Computed values

PbTe2 [I4/mcm], +2.25% shear strain between [110] and [001] by DFT (PBEsol) → lowest q = 0 optical phonon frequency ν_opt (minus sign if imaginary) -30.23 cm^-1
stannite Cu2CdGeSe4 [I-42m] by PBE0 → calculated VBM–CBM gap 1.5 eV; vs experiment: band gap = 1.2 eV (α, stannite type)
zincblende indium phosphide, biaxial ε∥ = +1%, (110) plane by GFN1-xTB (tight binding) (remark: without LO-TO splitting) → top zone-centre optical mode 328 cm^-1; vs experiment: unstrained InP (zinc blende, F-43m): highest zone-centre phonon = 305 cm⁻¹ (single crystal, 300 K, Raman scattering)
In5P2As2Sb [Cm], uniaxial [100] strain of +0.8% by r2SCAN meta-GGA → a 14.46 Å, cell parameter along the b axis 4.322 Å, lattice parameter c 10.59 Å, density 5.257 g/cm3, average nearest-neighbor distance 2.608 Å, shortest P–neighbor distance in the first coordination shell 2.567 Å